At the r²SCAN+rVV10 level, O substituting for N (next to 3 Sb) in SbBN2 (P-3m1) (1 in 16) (remark: doubtful) shows a calculated widest band gap in the vicinity of the Fermi level of 0.326 eV.
At the MACE-MPA-0 (machine-learned potential) level, the CoCu2 (311) surface (Fm-3m) (thickness t = 6.6 Å) shows a γ_surf of -0.38 J/m².
According to SevenNet-0 (machine-learned potential), a Hg substitutional on Cd (Hg_Cd) (site 2 of 3) in BaCd11 (I4_1/amd) (substitution level 1/22) has an energy of substitution of 0.01 eV.
At the WC level, neutral As on the Sb site (As_Sb) in Al3As2Sb (P3m1) (54-atom simulation cell, with respect to the elemental phases) (remark: doubtful: it includes the strain energy of another functional's geometry) shows an E_form of -0.89 eV.
At the HSE06@PBE level, the Ga4AlPAs4 (100) surface (Imm2) (thickness t = 6.0 Å) shows a calculated energy band gap of 0.92 eV.
At the mBJ level, a neutral Bi self-interstitial (Bi_i) in Li2BiAsO6 (R3) (40-atom supercell) shows a total spin moment m_s of the cell of 1 Bohr magnetons and a maximum atom-resolved spin moment of 0.245 Bohr magnetons.
According to LDA, InGaAl4N6 (Cm) (remark: doubtful: it includes the strain energy of another functional's geometry) has an E_f of -1.27 eV atom⁻¹.
At the PBEsol level, Ga2AlP2As (Cm) shows a cell volume per atom of 21.0 A^3/atom.
At the r²SCAN+rVV10 level, neutral Mn on the Ni site (Mn_Ni) in MnNiAl2 (P4/mmm) (32-atom simulation cell, with respect to the elemental phases) (remark: doubtful: it includes the strain energy of another functional's geometry) shows an E_form of 0.71 eV.
According to PET-OMAD-S+D3(BJ) (machine-learned potential), a Na substitutional on Mg (Na_Mg) in MgCd2ZnSe4 (I-4) (substitution level 1/4) has an energy of substitution of 1.47 eV.
At the PBE+D3(BJ) level, neutral Te on the In site (Te_In) in InGaSeTe (R3m) (biaxially strained by +1% in the (0001) plane (ordered-cell indices), supercell of 28 atoms) shows an average outward displacement of the defect's nearest neighbors of 0.118 Å and a max. displacement of host atoms of 0.465 Å.
According to PBEsol, a neutral Si interstitial in Sr2Cu2SiGe (Pmm2) (24-atom cell) has a max. displacement of host atoms of 2.685 Å.
According to PBE, a neutral vacant Si site (Va_Si) (site 3 of 3) in ordered Sn0.125Si0.375Ge0.5 (P3m1) (32-atom simulation cell, with respect to the elemental phases) (remark: doubtful: it includes the strain energy of another functional's geometry) has an E_form of 1.77 eV.
At the RPBE level, the (001) surface of PdSe2 (Pa-3) (9.4 Å film) shows a work function Φ of 4.72 eV. Experiment gives PdSe2 (puckered pentagonal layered, Pbca) a work function of 4.88 eV (film, 20 layers, Kelvin probe force microscopy).
According to PBE, the ordered Zr0.5Ti0.5Si (100) surface (P2_1/m) (thickness t = 15.4 Å) has a near-Fermi-level density of states (DOS, window half-width ≈ 0.2 eV) of 0.512 states/eV per atom.
At the PBEsol level, the ordered Ta0.75Nb0.25 (010) surface (Cmmm) (thickness t = 7.1 Å) (remark: doubtful: it includes the strain energy of another functional's geometry) shows a γ_surf of 2.53 J/m².
At the PBE level, cubic CsPbBr3 (Pm-3m) shows a calculated energy band gap of 1.79 eV.
At the PBEsol level, the ordered Sc0.5Al0.5N (11-20) surface (R-3m) (thickness t = 9.1 Å) shows a γ_surf of 2.81 J/m².
According to PBE, the CuAl4 (001) surface (I4/m) (thickness t = 5.9 Å) has a work function Φ of 4.46 eV.
At the PBEsol level, Pt2Bi3Sb (R-3) shows a cell volume per atom of 24.6 A^3/atom.
At the r²SCAN level, anhydrite (CaSO4) (Cmcm) shows an a of 7.006 Å, a b of 6.204 Å, a lattice parameter c of 7.011 Å, a density of 2.967 g/cm3, a mean distance to the closest neighbouring atom of 1.624 Å and a separation of the closest pair of atoms of 1.479 Å. When it is measured, a = 6.992, b = 6.241, c = 7 Å (diffraction, on the paper's own axes) and the density is 2.98 g/cm³ (anhydrite, specific gravity).
According to PET-OMat-S+D3(BJ) (machine-learned potential), a sheet of MnBiSbTe4 (R3m) (2 layers) has a cleavage energy E_cl of 0.41 J/m².
According to PBE, the Fe3Co2Pt (100) surface (P2/m) (thickness t = 19.0 Å) has a γ_surf of 1.77 J/m².
At the r²SCAN+D3(BJ) level, P substituting for S in TaMoS2Se2 (P-6m2) (1 in 8) shows an energy of substitution of 2.18 eV.
At the r²SCAN level, an Ag substitutional on Na (Ag_Na) (site 3 of 3) in Na3BiO4 (P2/c) (substitution level 1/12) shows a calculated widest band gap in the vicinity of the Fermi level of 2.094 eV and a calculated ε(lowest unoccupied) − ε(highest occupied) of 0.000 eV. Experimentally, undoped Na3BiO4 (monoclinic, P2/c) has a band gap of 2.61 eV (powder).
According to SevenNet-l3i5 (machine-learned potential), LuZrPtAu3 (Cm) (remark: doubtful: the cell and its end members may not have kept one structure) has an excess enthalpy over a mechanical mixture of C2/m LuZrAu4 and C2/m LuZrPt4 of -35.62 meV atom⁻¹.
According to PBEsol, the (001) surface of ScGaN2 (Fd-3m) (6.5 Å film) has an ionization potential of 4.25 eV.
According to HSE06, the PbAs2O6 (11-20) surface (P-31m) (thickness t = 7.5 Å) has an EA of 3.96 eV.
At the LDA level, a sheet of CdCl2-type CdBr2 (3L) shows an EA of 4.39 eV.
At the r²SCAN level, a (110) film of LiSi2N3 (~9 Å thick, indexed on the ordered crystal's axes, outermost Li replaced by Ag) shows an ionization potential of 4.75 eV.
At the HSE06 level, Sn2Ge3SeTe4 (Cm) shows a calculated energy band gap of 0.32 eV.
At the MACE-MPA-0 (machine-learned potential) level, the GeSi2N4 (010) surface (P2_1/m) (thickness t = 4.4 Å) shows a γ_surf of 2.26 J/m².